Calculated properties

We ran MACE-MPA-0 (machine-learned potential) on HfMoCN in P-6, No. 174 and found that its lowest Γ-point phonon frequency excluding acoustic modes (imaginary reported as negative) is 84.96 cm-1.
We ran PBEsol on TeSO6 in R-3, No. 148 (at 4.5 GPa) and found that its lowest Γ-point phonon frequency excluding acoustic modes (imaginary reported as negative) is 253.5 cm-1, its mean clamped-ion dielectric constant is 6.076 and its direction-averaged n(0) is 2.465.
We ran PBEsol on ordered RbCaAs0.5Sb0.5 in P4mm, No. 99 (+0.5% biaxial strain in the (001) plane) and found that its lowest Γ-point phonon frequency excluding acoustic modes (imaginary reported as negative) is 40.59 cm-1.
We ran PET-OMat-S (machine-learned potential) on zinc-blende Si0.5Sn0.5 (-1% uniaxial strain along [111]) and found that its lowest Γ-point phonon frequency excluding acoustic modes (imaginary reported as negative) is 337.2 cm-1.
We ran MACE-MPA-0 (machine-learned potential) on PbZrO3 in P4mm (-0.75% biaxial strain in the (001) plane) and found that its lowest Γ-point phonon frequency excluding acoustic modes (imaginary reported as negative) is -52.69 cm-1.
We ran LDA on MoPt in P4/mmm, No. 123 and found that its lowest Γ-point phonon frequency excluding acoustic modes (imaginary reported as negative) is 138.6 cm-1.
We ran PBEsol on GaAlN2 in P3m1 (+0.8% biaxial strain in the (0001) plane) and found that its lowest Γ-point phonon frequency excluding acoustic modes (imaginary reported as negative) is 118.5 cm-1, its mean clamped-ion dielectric constant is 5.170, its direction-averaged n(0) is 2.274 and its optical birefringence (extraordinary minus ordinary) is 0.031. In experiments on Al0.5Ga0.5N (alloy, P63mc), the electronic permittivity is 4.4 (film, in the basal plane, infrared ellipsometry).
We ran PBEsol on a nanosheet of TlI and found that its lowest Γ-point phonon frequency excluding acoustic modes (imaginary reported as negative) is 20.67 cm-1.